Q: What does r²SCAN give for GaAs3O9 (Cc)?
A: The energy of formation is -1.38 eV/atom.

Q: What does r2SCAN+rVV10 give for NaIrBi (I4/mmm)?
A: The energy of formation is -0.03 eV/atom.

Q: What does r²SCAN give for CoAl (P213)?
A: The energy of formation is -0.34 eV/atom.
Experimentally, CoAl (Pm-3m) has a formation enthalpy of -110 kJ/mol (thermochemical measurement).

Task: estimate the HSE result for BaPbCo2Fe2F12 (Cc).
Answer: energy of formation -2.73 eV/atom

Task: estimate the r²SCAN result for Co9Se6S2 (Fm-3m).
Answer: energy of formation -0.26 eV/atom

Q: What does r²SCAN give for BiAlO3 (Pcca)?
A: The energy of formation is -2.27 eV/atom.

Q: What does r²SCAN give for WCo2Zn (Fm-3m)?
A: The energy of formation is 0.04 eV/atom.

Task: estimate the r²SCAN result for Zr2TaWC4 (R-3m).
Answer: energy of formation -0.68 eV/atom

Q: What does r2SCAN+U give for MnMoO4 (C2/m)?
A: The energy of formation is -2.04 eV/atom.
In experiments on it, the formation enthalpy is -284.8 kcal/mol (298 K, solution calorimetry).

Task: estimate the r²SCAN result for Ca5In2O6 (R-3m).
Answer: energy of formation -2.65 eV/atom

Task: estimate the r²SCAN result for GaTiW3Si8N16 (P-6m2).
Answer: energy of formation -1.04 eV/atom

Q: What does HSE give for Hf2SnO5 (P21/c)?
A: The energy of formation is -3.01 eV/atom.

Task: estimate the r²SCAN result for K3Gd3O5NH (Cmc21).
Answer: energy of formation -2.42 eV/atom

Q: What does HSE06+D3 give for CuAlCl4 (Pbca)?
A: The energy of formation is -1.37 eV/atom.

Q: What does r²SCAN give for Ni4Al3Si (R-3m)?
A: The energy of formation is -0.61 eV/atom.

Task: estimate the GGA-PBEsol result for LaAs2 (P21/c).
Answer: energy of formation -1.07 eV/atom